Computed values

According to DFT-PBEsol, a (001) film of FeNi2 (about 9 Å thick, with Co for the outermost Fe) has a workfunction of 4.88 eV.
According to hybrid DFT (HSE06), ScNiNO (Pmmm, #47) has a calculated largest gap near EF of 2.089 eV, a calculated electronic gap between occupied and empty levels of 2.089 eV and a max. atomic spin moment ms of 1.655 Bohr magnetons.
At the hybrid DFT (HSE06) level, a neutral potassium monovacancy (V_K) in KAgO2 (Pmmm, #47) (32-atom supercell) (remark: doubtful: a hybrid seldom loses a moment, so this one has probably kept a false state from its start) shows a calculated largest gap near EF of 2.186 eV, a calculated electronic gap between occupied and empty levels of 0.000 eV, a cell spin magnetic moment of 0.000 Bohr magnetons and a max. atomic spin moment ms of 0.000 Bohr magnetons.
According to mBEEF, Cr8Ru5 (R-3m, #166) has a density of states N(E) averaged over approximately EF ± 0.4 eV of 0.982 states/eV per atom.
According to hybrid DFT (HSE06), the (100) surface of Ir8Co (I4/mmm) (4.0 Å film) has a calculated Eg of 0.00 eV.
According to PET-OMat-S (machine-learned potential), RhNiCu2 (I-4m2, #119) has a V/N of 12.2 Å³ per atom.
According to DFT (r2SCAN), L12 VNi3 (Pm-3m, #221) has a V/N of 11.0 Å³ per atom. As measured, VNi3 (I4/mmm) has a volume of 11.31 Å³/atom (diffraction).
At the DFT-PBEsol level, neutral silicon on the germanium site (Si_Ge) in TaWGeSi3 (P4mm, #99) (24-atom supercell, elemental reference states) shows an E_f of -0.55 eV.
According to PET-MAD-S 1.6 (machine-learned potential), Pt3In2Sb (Cmcm) has a bulk modulus K of 124 GPa.
According to SCAN, titanium replacing hafnium (Ti_Hf) (next to 4 C and 2 N) in Hf2NbCN2 (I4mm, #107) (1 in every 10 substituted) has a density of states N(E) averaged over approximately EF ± 0.4 eV of 0.302 states/eV per atom.
According to DFT (r2SCAN), MgPt2In (I4/mmm, #139) has a unit cell dimension a of 4.188 Å, a lattice constant c of 7.518 Å, a mass density of 13.33 g cm⁻³, an average nearest-neighbor distance of 2.814 Å and a closest atom–atom distance of 2.814 Å.
At the hybrid DFT (HSE06) level, Sr2SbBr (101) (I41/amd, #141) (11.6-Å-thick slab) shows a calculated smallest valence-to-conduction band gap at the same k-point of 1.909 eV.